[DFT (PBEsol)] LaAu5 (space group #216): Poisson's ratio (Hill average) = 0.394, longitudinal speed of sound in a polycrystal = 3.330 km/s, transverse speed of sound in a polycrystal = 1.391 km/s, elastic Debye temperature = 173.4 K
[DFT (PBEsol)] HfZr2Ga4 (space group #71): energy of formation = -0.6 eV per atom
[MACE-MPA-0 (machine-learned potential)] TiMnFe2 (space group #123): volume = 12 Å³ per atom
[DFT (PBEsol)] Cr5B3 (space group #140): volume = 9 Å³ per atom [observed: volume 9.91 Å³/atom (diffraction)]
[vdW-DF2] InBNP (space group #12): calculated smallest direct gap = 1.071 eV
[AM05+SOC] L12 Fe3Ga (space group Pm-3m): net moment = 1.8 μB per atom
[DFT-LDA] Ca8Cu (space group Fm-3m) (remark: doubtful): density of states within about 0.2 eV of the Fermi level = 1.271 states/eV per atom
[hybrid DFT (HSE06)] Al3B2As5 (space group #119): calculated band gap = 1.3 eV
[RPA@PBEsol] Ni2PtAl3 (space group #156) (remark: doubtful: it includes the strain energy of another functional's geometry): energy of formation = -0.4 eV per atom
[r²SCAN+D3(BJ)] Pt5PdS12 (space group #12): shortest distance from Pd to its first shell of neighbours = 2.389 Å, longest distance from Pd to its first shell of neighbours = 2.389 Å
[DFT (r2SCAN)] HfCo2Ni2In3 (space group P-4m2): net moment = 0.4 μB per atom
[hybrid DFT (HSE06)] Au6Sn2Bi3Sb (space group #38), -1.6% uniaxial strain along [001]: calculated band gap = 0.0 eV
[SevenNet-l3i5 (machine-learned potential)] vacancy-ordered double perovskite Rb2SeBr6 (space group #225), +1.2% uniaxial strain along [111]: volume = 36 Å³ per atom
[DFT-LDA] UHg2 (space group #191): volume = 21 Å³ per atom [observed: volume 23.00 Å³/atom (diffraction)]
[mTASK] SnMoS4 (space group #8) (remark: doubtful: the gap is so narrow that the bands may be inverted): hole mass (harmonic mean over directions) = 0.791 m_e
[DFT-LDA] L10 CoPt (space group P4/mmm), +1.5% biaxial strain in the (001) plane: volume = 13 Å³ per atom [observed: unstrained CoPt (P4/mmm): volume 13.34 Å³/atom (diffraction)]
[DFT (PBEsol)] AgInTe2 (space group #38): volume = 33 Å³ per atom [observed: AgInTe2 (I-42d): volume 33.02 Å³/atom (diffraction)]
[WC] Pd2Ge (space group #194): density of states within about 0.2 eV of the Fermi level = 0.543 states/eV per atom
[DFT (r2SCAN)] WAlO4 (space group #65), +1.5% uniaxial strain along [010]: longest distance from Al to its first shell of neighbours = 1.930 Å, mean transverse strain = -0.296 %
[PET-MAD-S 1.6 (machine-learned potential)] Ba2HfSe4 (space group #139): lowest optical phonon at the zone centre (negative if imaginary) = 42.94 cm⁻¹
[BEEF-vdW] ScCuGa2 (space group #63): energy of formation = -0.4 eV per atom
[DFT (r2SCAN)] rutile WO2 (space group #136), +1% biaxial strain in the (100) plane: density of states within about 0.2 eV of the Fermi level = 0.311 states/eV per atom, energy relative to the unstrained cell = 2.437 meV/atom, mean in-plane stress, positive in tension = 3.689 GPa
[rev-vdW-DF2] NbSn3S3Se5 (space group #6): energy of formation = -0.5 eV per atom
[DFT-LDA] Fe3CoPdMn (space group #156): volume = 11 Å³ per atom